DFT results

## Sn3Ge [P-4m2]
the RPA on the bulk modulus (on r²SCAN's orbitals) results
bulk modulus by the RPA: 51.8 GPa

## BaPtSi [P213]
the RPA on the bulk modulus (on r²SCAN's orbitals) results
bulk modulus by the RPA: 83.1 GPa

## hexagonal perovskite BaNiO3
the RPA on the bulk modulus (on r²SCAN's orbitals) results
bulk modulus by the RPA: 95.6 GPa

## MoRhP [Pnma]
the RPA on the bulk modulus (on r²SCAN's orbitals) results
bulk modulus by the RPA: 256 GPa

## Ca2Ni3P4 [P-4m2]
the RPA on the bulk modulus (on r²SCAN's orbitals) results
bulk modulus by the RPA: 110 GPa

## B1 ScSb
the RPA on the bulk modulus (on r²SCAN's orbitals) results
bulk modulus by the RPA: 73.3 GPa
expt.: bulk modulus 58 GPa (powder, synchrotron X-ray diffraction under pressure)

## rock-salt ScS [Fm-3m]
the RPA on the bulk modulus (on r²SCAN's orbitals) results
bulk modulus by the RPA: 105 GPa

## ScZr2N2 [Immm]
the RPA on the bulk modulus (on r²SCAN's orbitals) results
bulk modulus by the RPA: 168 GPa

## Zr4AlC3 [P6_3/mmc]
the RPA on the bulk modulus (on r²SCAN's orbitals) results
bulk modulus by the RPA: 167 GPa

## Ba2GeTe2Se2 [P2_1/m]
the RPA on the bulk modulus (on r²SCAN's orbitals) results
bulk modulus by the RPA: 29.4 GPa

## Ta3Ga2 [P4/mbm]
the RPA on the bulk modulus (on r²SCAN's orbitals) results
bulk modulus by the RPA: 197 GPa

## YZr5N6 [C2/m]
the RPA on the bulk modulus (on r²SCAN's orbitals) results
bulk modulus by the RPA: 251 GPa